LiTaN₂ (space group I4̄2d), in the LiVN₂ lattice
functional: PET-MAD-S 1.6 (machine-learned potential)
lowest ω_opt(Γ) (< 0 if imaginary): 166.2 cm-1

RbBrCl₂ (space group R3̄m)
functional: PET-MAD-S 1.6 (machine-learned potential)
GH: 6.40 GPa
polycrystalline Young's modulus (Hill): 16.56 GPa
single-crystal elastic constant C11: 22.67 GPa
single-crystal elastic constant C12: 10.88 GPa
single-crystal elastic constant C13: 4.88 GPa
single-crystal elastic constant C33: 34.01 GPa

Ni₆GeSi₂ (space group P6̄)
functional: r2SCAN
room-temperature resistivity: 16.6 μΩ·cm

ZrAuGe2 (space group P4/nmm)
functional: LDA
formation energy: -0.53 eV atom⁻¹

Pt₅Pd (space group Cmmm), +4.5% [001]/[100] shear strain
functional: LDA
calculated E_gap: 0.00 eV

epsilon-Bi₂O₃, +1.5% biaxial strain parallel to (100)
functional: MACE-MPA-0 (machine-learned potential)
remark: doubtful: it relaxed to a cell whose proportions differ from the given one's by over 8%
volume per atom: 20.8 A^3/atom
experiment: unstrained Bi2O3 (Pccn): volume = 17.62 Å³/atom (293 K, diffraction)

Sr₃PbS₄ (space group P4/mmm)
functional: r2SCAN
remark: without LO-TO splitting
maximum zone-center phonon frequency (no LO-TO splitting): 244 cm-1

InAlBP₃ (space group Pmn2₁)
functional: optPBE-vdW
hole eff. mass (directional harmonic avg.): 0.265 m_0

CuGaSn (space group P4/nmm)
functional: r²SCAN+SOC
formation energy: 0.03 eV atom⁻¹

Rb2BiSbO4 (space group C2), +1.5% uniaxial strain along [100]
functional: r2SCAN
lattice constant a: 8.194 Å
b-axis lattice constant: 8.637 Å
c-axis length: 5.804 Å
mass per unit volume: 5.530 g/cm^3
nearest-neighbor distance averaged over all atoms: 2.225 Å
shortest Bi–X distance (X in the first shell): 2.087 Å

ordered Sr₀.₂₅Ca₀.₇₅F₂ (space group Pm3̄m)
functional: mBJ
calculated E_gap: 10.21 eV

CuNiO2 (space group C2/m), -1% biaxial strain in the (001) plane
functional: r2SCAN
remark: doubtful
largest on-site spin moment: 1.548 μ_B
strain energy: 1.787 meV atom⁻¹
mean in-plane stress σ∥ (positive = tensile): -3.035 GPa